Q: What does vdW-DF-cx give for trigonal PdSeTe [P3m1]?
A: The calculated band-gap energy is 0.0 eV.

Task: estimate the PBEsol result for monoclinic PdPt3SiGe3 [Pm] (biaxially strained by +0.8% in the (010) plane).
Answer: calculated band-gap energy 0.0 eV

Q: What does r2SCAN give for monoclinic LaYSc2O6 [Cm]?
A: The calculated band-gap energy is 3.7 eV.

Q: What does PBEsol give for Sr2MgGe2O7 melilite (+0.5% strain applied along the [001] axis)?
A: The calculated band-gap energy is 3.6 eV.

Task: estimate the revPBE+D3(BJ) result for tetragonal Ba3Sn2Te7 [I4/mmm].
Answer: calculated band-gap energy 0.0 eV

Task: estimate the LDA result for Si3CGe2 [P3m1] (+1.5% biaxial strain in the (0001) plane).
Answer: calculated band-gap energy 0.0 eV

When YTaO4 (phase not stated) is measured, the optical gap is 5.0 eV (luminescence excitation spectrum).
Task: estimate the PBE0 result for tetragonal YTaO4 [I-4m2].
Answer: calculated band-gap energy 4.8 eV

Measurements on KCl (Fm-3m) find a band gap of 8.7 eV (rock salt, mostly low-temperature values).
Task: estimate the PBE result for rock salt KCl.
Answer: calculated band-gap energy 5.0 eV

Task: estimate the LDA result for K5NaTe3 [P-62m] (on the lattice of K5NaSe3).
Answer: calculated band-gap energy 1.2 eV

Q: What does PBE give for hexagonal Sc2SSe2 [P-6m2]?
A: The calculated band-gap energy is 0.2 eV.

Experiment gives ZrSSe (P-3m1) a band gap of 1.46 eV (single crystal, n-type, approximate).
Task: estimate the PBE+D3(BJ) result for ZrSSe [C2/m] (+1.5% uniaxial strain along [010], other dimensions held).
Answer: calculated band-gap energy 0.4 eV

Q: What does rev-vdW-DF2 give for orthorhombic SiCN2H5BrCl2 [Pmm2] (at 1 GPa)?
A: The calculated band-gap energy is 1.1 eV.

Task: estimate the r2SCANh result for tetragonal ordered PbZr0.5Ti0.5O3 [I4mm].
Answer: calculated band-gap energy 3.5 eV

Q: What does PBEsol give for orthorhombic AuTe2I [Pmma] ([010], [100] shear strain component = +4.5%)?
A: The calculated band-gap energy is 0.0 eV.

Measurements on LaNbO4 (C2/c) find an optical gap of 4.35 eV (from a fit that allows for excitons, at an unstated temperature, by diffuse reflectance, on a powder).
Q: What does GW (G0W0@PBE) give for tetragonal LaNbO4 [P-4m2] (same cell size and shape as YNbO4)?
A: The calculated band-gap energy is 2.0 eV.

Task: estimate the HSE06 result for orthorhombic TiNiGe [Pnma].
Answer: calculated band-gap energy 0.0 eV